Computed values

Co3PdB2 (Fmm2) (spins ferromagnetic) was studied in DFT (PBEsol), where its density of states within about 0.4 eV of the Fermi energy equals 1.035 states/eV per atom, its spin polarization around the Fermi energy equals -55.46 % and its largest single-site spin moment (m_max) equals 1.075 μB.
Within PBE+D3(BJ), ordered Ta0.75Nb0.25S2 (Pmm2, #25) (remark: doubtful) is found to have a density of states within about 0.4 eV of the Fermi energy of 0.624 states/eV per atom.
Within DFT-LDA, Be12Pt (I4/mmm, #139) (+2.25% uniaxial strain along [001]) is found to have a density of states within about 0.4 eV of the Fermi energy of 0.137 states/eV per atom, a strain-induced change in total energy of 4.318 meV atom⁻¹ and a uniaxial stress σ (positive in tension) of 7.259 GPa.
Within DFT (r2SCAN), GaAl5N3As3 (P3m1, #156) is found to have a density of states within about 0.4 eV of the Fermi energy of 0.059 states/eV per atom, a Voigt–Reuss–Hill shear modulus of 53.27 GPa, a Hill Young's modulus E_H of 137.3 GPa, an elastic constant C11 of 172.8 GPa, an elastic constant C12 of 71.25 GPa and an elastic constant C13 of 70.56 GPa.
In the lab, unstrained NaFe4Sb12 (Im-3) shows an ordered moment of 0.25 μB (for Fe). Within DFT (PBE), NaFe4Sb12 (Im-3) (+4.5% biaxial strain in the (001) plane, other dimensions held) is found to have a density of states within about 0.4 eV of the Fermi energy of 0.699 states/eV per atom, a spin polarization around the Fermi energy of -63.66 %, a largest single-site spin moment (m_max) of 0.962 μB, a strain-induced change in total energy of 51.01 meV atom⁻¹ and an average in-plane normal stress (+ tensile, − compressive) of 7.051 GPa.
Within PBE+D3(BJ), W3VS8 (Pmm2, #25) (+0.8% uniaxial strain along [100]) is found to have a density of states within about 0.4 eV of the Fermi energy of 0.235 states/eV per atom, a strain-induced change in total energy of 0.716 meV atom⁻¹ and a uniaxial stress σ (positive in tension) of 1.761 GPa.
CoCu3Al8 (C2) was studied in DFT (PBE), where its density of states within about 0.4 eV of the Fermi energy equals 0.392 states/eV per atom.
Within DFT (PBE), WTiAl10 (P312, #149) (-3% uniaxial strain along [0001]) (remark: doubtful) is found to have a density of states within about 0.4 eV of the Fermi energy of 0.466 states/eV per atom.
ordered Nb0.5Ta0.5MoS4 (P-6m2, #187) (at 4 GPa) was studied in TPSS (remark: doubtful), where its density of states within about 0.4 eV of the Fermi energy equals 0.343 states/eV per atom.
Within DFT (PBEsol), Ti6Ni16Ge7 (Fm-3m, #225) is found to have a density of states within about 0.4 eV of the Fermi energy of 0.706 states/eV per atom.
Within DFT-LDA, ordered Ge0.75Si1.25C (Pm, #6) (+2.4% biaxial strain in the (100) plane) is found to have a density of states within about 0.4 eV of the Fermi energy of 0.163 states/eV per atom.
Co2NiSi6 (C2/m) (C2/m order) was studied in DFT (PBEsol), where its density of states within about 0.4 eV of the Fermi energy equals 0.233 states/eV per atom and its ΔE relative to the Immm configuration equals 1.182 meV atom⁻¹.